Computed values

With r2SCAN+D3(BJ)-ATM, we obtain for tetragonal GaScLi<sub>2</sub>S<sub>4</sub> (I-4, no. 82) a formation energy of -1.56 eV/atom. Calculations on trigonal ZnCd<sub>3</sub>STe<sub>3</sub> (P3m1, no. 156) with PET-OMat-S+D3(BJ) (machine-learned potential) yield a formation energy of -0.41 eV/atom. With PBEsol+D3(BJ), we obtain for tetragonal ZnCaAsF (P4/nmm, no. 129) (remark: doubtful: it includes the strain energy of another functional's geometry) a formation energy of -1.89 eV/atom. With PET-OMat-S (machine-learned potential), we obtain for orthorhombic SnCu<sub>2</sub>SeTe<sub>2</sub> (Cmc2<sub>1</sub>, no. 36) (remark: metallic, and in good metals electrons carry most of the heat; the lattice part leaves out scattering by electrons, so may be too high) a lowest optical phonon at the zone centre (negative if imaginary) of 32.50 cm⁻¹, a mean lattice thermal conductivity at 300 K of 3.523 W/(m K) and a mean lattice thermal conductivity at 300 K with a single isotope of each element of 3.564 W/(m K). Calculations on RbTlTe (R3m) with PBEsol on HSE06 bands with spin–orbit coupling yield an electron mobility at 300 K (mean over directions) of 40.35 cm²/(V s), an electron mobility at 300 K (in the basal plane) of 40.01 cm²/(V s), an electron mobility at 300 K (along c) of 41.03 cm²/(V s), a hole mobility at 300 K (mean over directions) of 19.45 cm²/(V s), a hole mobility at 300 K (in the basal plane) of 17.69 cm²/(V s) and a hole mobility at 300 K (along c) of 22.97 cm²/(V s). With DFT-r2SCAN, we obtain for orthorhombic CdMg<sub>3</sub>O<sub>4</sub> (Pmm2, no. 25) (constrained to the Mg<sub>3</sub>ZnO<sub>4</sub> lattice) a mean distance to the nearest neighbour of 1.963 Å and a mean distance from the Cd site to its 5 nearest neighbours of 2.126 Å. With CAM-B3LYP+SOC, we obtain for chalcopyrite SnZnP<sub>2</sub> (I-42d, no. 122) (uniaxial strain ε = +1.6% along [001]) (remark: without LO-TO splitting) a highest zone-center phonon of 371 cm-1. With DFT-PBEsol, we obtain for rhombohedral AlBP<sub>2</sub> (R3m, no. 160) (remark: without LO-TO splitting) a highest zone-center phonon of 707 cm-1. Calculations on triclinic SnIn<sub>2</sub>Cu<sub>3</sub>Au<sub>3</sub>Pd<sub>3</sub> (P-1, no. 2) with DFT-PBEsol yield a calculated band gap of 0.00 eV. Calculations on Nb5In (P4/mmm) (+3.6% biaxial strain in the (001) plane) with optB88-vdW (remark: without LO-TO splitting) yield a highest zone-center phonon of 215 cm-1. Calculations on monoclinic Zn<sub>2</sub>CaSr<sub>3</sub>N<sub>3</sub>Cl<sub>3</sub> (Cm, no. 8) with DFT-PBEsol yield a mean electronic relative permittivity of 5.202 and a long-wavelength refractive index (mean over directions) of 2.281. Calculations on orthorhombic Pd<sub>2</sub>InAu (Pmm2, no. 25) with DFT-PBEsol yield a density of states within about 0.2 eV of the Fermi level of 0.368 states/eV per atom, a mean Fermi velocity of 6.932 10⁵ m/s, a shear modulus (Hill average) of 36.65 GPa, a Young's modulus (Hill average) of 101.9 GPa, a Drude plasma energy (mean over directions) of 6.042 eV and a resistivity times mean free path, ρλ (mean over directions) of 11.37 10⁻¹⁶ Ω m². Calculations on tetragonal PbGe<sub>7</sub> (I-42m, no. 121) with DFT-r2SCAN yield a volume of 24.8 Å³/atom. With DFT-PBEsol, we obtain for trigonal Ga<sub>2</sub>Zr<sub>4</sub>CN (P-3m1, no. 164) a volume of 16.2 Å³/atom. In experiments on AlCo2Mn (Fm-3m), the saturation moment per atom is 1 μB. Calculations on L21 AlCo<sub>2</sub>Mn with r2SCAN-L yield a magnetic moment of 1.01 μB/atom. With r2SCAN+rVV10, we obtain for Pb2TeCl2 (R-3m) a lowest optical phonon at the zone centre (negative if imaginary) of 41.38 cm⁻¹. With DD-RSH-CAM, we obtain for rhombohedral TaAg<sub>3</sub>SSe<sub>3</sub> (R3m, no. 160) (-2.25% biaxial strain parallel to (0001)) a calculated band gap of 3.17 eV. Calculations on LiNbO3-type SnZnO<sub>3</sub> (R3c, no. 161) (uniaxial strain ε = +2.25% along [0001]) with r2SCAN+D3(BJ)-ATM (remark: without LO-TO splitting) yield a highest zone-center phonon of 697 cm-1. Calculations on LaPdGa2Si (Imm2) with PET-OMat-S (machine-learned potential) yield a lowest optical phonon at the zone centre (negative if imaginary) of 32.78 cm⁻¹. With DFT-PBEsol, we obtain for rhombohedral Ga<sub>4</sub>InP<sub>2</sub>As<sub>3</sub> (R3m, no. 160) (pressurized to 1 GPa) a lowest optical phonon at the zone centre (negative if imaginary) of 40.56 cm⁻¹. With MACE-MPA-0 (machine-learned potential), we obtain for CdHg3Zn2Se6 (P1) a shear modulus (Hill average) of 15.40 GPa, a Young's modulus (Hill average) of 41.34 GPa, a highest zone-centre vibration of the computed cell of 190.6 cm⁻¹, an energy of mixing from Cd2ZnSe3 and Hg2ZnSe3 in the Imm2 structure of 0.228 meV/atom, a Poisson's ratio (Hill average) of 0.343 and a longitudinal speed of sound in a polycrystal of 3.154 km/s. With DFT-r2SCAN, we obtain for tetragonal KLi<sub>2</sub>I<sub>3</sub> (P-4m2, no. 115) (pressurized to 4 GPa) a static dielectric constant of 5.1. Measurements on SnSSe (alloy, P-3m1) find a band gap of 1.59 eV (nanostructure, diffuse reflectance). With DFT-HSE06, we obtain for SnSSe (I212121) (on the lattice of GeSSe) a calculated band gap of 2.50 eV. Calculations on KTe (Pbam) with DFT-r2SCAN yield a density of 3.836 g/cm³, a mean distance to the nearest neighbour of 3.168 Å, a lattice constant a of 5.622 Å, a lattice constant b of 10.83 Å, a lattice constant c of 4.740 Å and a mean distance from the K site to its 11 nearest neighbours of 3.683 Å.